Computed values

| compound | symmetry | case | lab value | method | remark | result |
|---|---|---|---|---|---|---|
| tetragonal Pb₂HfTiO₆ | P4mm, No. 99 | - | - | MACE-MPA-0 (machine-learned potential) | - | volume 13.8 Å³ per atom |
| monoclinic Sn₂Sb₂O₇ | P2₁/c, No. 14 | - | - | revPBE | - | computed smallest direct gap 1.953 eV |
| tetragonal ordered Sn₀.₅Ge₀.₂₅Si₀.₂₅ | P4̄m2, No. 115 | - | - | PBE | - | energy of formation 0.10 eV per atom |
| HgSb | Pbca | - | - | LDA | - | density of states within about 0.4 eV of the Fermi level 0.154 states/eV per atom |
| monoclinic Sn₂Ge₂SeTe₃ | Cm, No. 8 | uniaxial [001] strain of -1.5% | - | GLLB-SC | - | hole mass (harmonic mean over directions) 0.252 m_e |
| tetragonal Ba₂TiSnO₆ | P4/mmm, No. 123 | biaxial ε_∥ = +1%, (001) plane | - | PBEsol | - | volume 13.5 Å³ per atom |
| AlB2-type ZrB2 | P6/mmm | - | - | LDA | - | density of states within about 0.2 eV of the Fermi level 0.105 states/eV per atom |
| monoclinic NiCuAl | Cm, No. 8 | uniaxial [001] strain of +1.2% | - | PBE | - | lattice constant a 10.58 Å; lattice constant b 2.745 Å; lattice constant c 5.265 Å; density 6.666 g/cm³; mean distance to the nearest neighbour 2.481 Å; shortest distance from Ni to its first shell of neighbours 2.442 Å |
| hexagonal TaNbS₂Te₂ | P6̄m2, No. 187 | biaxial ε_∥ = -1.5%, (0001) plane | - | PBE+D3(BJ) | - | volume 20.7 Å³ per atom |
| monoclinic SnGe₃Se₂Te₂ | Pm, No. 6 | biaxial ε_∥ = -3%, (001) plane | - | LDA | - | volume 23.9 Å³ per atom |
| tetragonal ordered ZnS₀.₈Se₀.₂ | I4̄m2, No. 119 | biaxial ε_∥ = -2.4%, (001) plane | - | PBEsol | - | volume 19.4 Å³ per atom |
| HfZr2WF12 | R-3m | - | - | PBEsol | doubtful: it relaxed to a cell whose proportions differ from the given one's by over 8% | volume 17.4 Å³ per atom |
| monoclinic ScGaAlN₃ | Cc, No. 9 | - | - | SevenNet-0+D3(BJ) (machine-learned potential) | without LO-TO splitting | top optical phonon 705 cm⁻¹ |
| rhombohedral ordered PbS₀.₅Se₀.₅ | R3̄m, No. 166 | - | PbS0.5Se0.5 (alloy, Fm-3m): band gap 0.33 eV (300 K) | HSE06 | - | computed band gap 0.67 eV |
| hcp Cu | - | +3% equibiaxial strain in (112̄0), other strain components zero | - | LDA | - | density of states within about 0.2 eV of the Fermi level 0.320 states/eV per atom; mean Fermi velocity 9.957 10⁵ m/s; energy relative to the unstrained cell 22.76 meV/atom; mean in-plane stress, positive in tension 10.20 GPa |
| NiCO3 | R-3c | - | - | PBEsol | - | computed band gap 1.46 eV |